With r²SCAN, we obtain for Sb2S3 (#11) a mean atomic volume of 26 Å³ per atom. When Sb2S3 (Pnma) is measured, the volume is 24.16 Å³/atom (diffraction).

With HSE06, we obtain for inverse perovskite Sr3SbN a theoretical bandgap of 0.9 eV. Measurements on Sr3SbN (Pm-3m) find a band gap of 1.15 eV (powder, diffuse reflectance).